At the LDA level, the (11-20) surface plane of ordered LiBa₀.₅Sr₀.₅Bi (space group P-3m1, no. 164) (9.9 Å thick layer) shows a calculated E_gap of 0.64 eV.
According to mTASK, ordered Ba₂CuO₂I₀.₅Cl₀.₅Br (space group Amm2, no. 38) has a calculated E_gap of 0.00 eV.
According to HSE06+D3(BJ), Tl₃Al₂GaSe₄Te₂ (space group Cm, no. 8) has a calculated E_gap of 0.49 eV.
In experiments on bulk Hf3N4 (I-43d), the band gap is 2.05 eV (soft X-ray absorption and emission spectroscopy). According to HSE03, the (11-20) surface plane of Hf₃N₄ (space group R-3m, no. 166) (8.5 Å thick layer) has a calculated E_gap of 1.50 eV.
At the r²SCAN+SOC level, Ag₂CuSbSe₄ (space group I-42m, no. 121) shows a calculated E_gap of 0.00 eV.
According to HSE06, the (100) surface plane of Au₂Ag (space group Cmcm, no. 63) (6.1 Å thick layer) has a calculated E_gap of 0.00 eV.
At the HSE12s level, the (11-20) surface plane of Hf₂Ni₃CuAl₂ (space group P3m1, no. 156) (8.2 Å thick layer) shows a calculated E_gap of 0.00 eV.
At the HSE06 level, ordered Mg₀.₅Cd₁.₅Cu₃Ga (space group P3m1, no. 156) shows a calculated E_gap of 0.00 eV.
At the HSE06 level, Ge₂BiSbTe₆ (space group Cm, no. 8) shows a calculated E_gap of 0.00 eV.
At the EV93 level, a nanosheet of MgTeMoO₆ (space group P2₁2₁2, no. 18) (2-layer) shows a calculated E_gap of 3.14 eV.
According to PBEsol, Fe₆NiPt (space group P4/mmm, no. 123) has a calculated E_gap of 0.00 eV.
When bulk AgCuS (room-temperature orthorhombic (beta), Cmc21) is measured, the band gap is 0.9 eV (optical diffuse reflectance). At the HSE06 level, the (100) surface plane of AgCuS (space group Pnma, no. 62) (4.0 Å thick layer) shows a calculated E_gap of 0.39 eV.
At the r2SCAN level, the (001) surface plane of Tl₂HgGeTe₄ (space group I-42m, no. 121) (10.5 Å thick layer) shows a calculated E_gap of 0.00 eV.
At the PBEsol level, the (100) surface of Co2Al (space group Cmmm) (6.0 Å film) shows a calculated E_gap of 0.00 eV.
At the HSE06 level, the (100) surface of AgCuZn2 (space group I-4m2) (9.3 Å film) shows a calculated E_gap of 0.00 eV.
As measured, bulk ScCo (CsCl type, Pm-3m) has a band gap of 0 eV (a metal, no gap). According to LDA, the (110) surface plane of B2 ScCo (10.9 Å thick layer) has a calculated E_gap of 0.00 eV.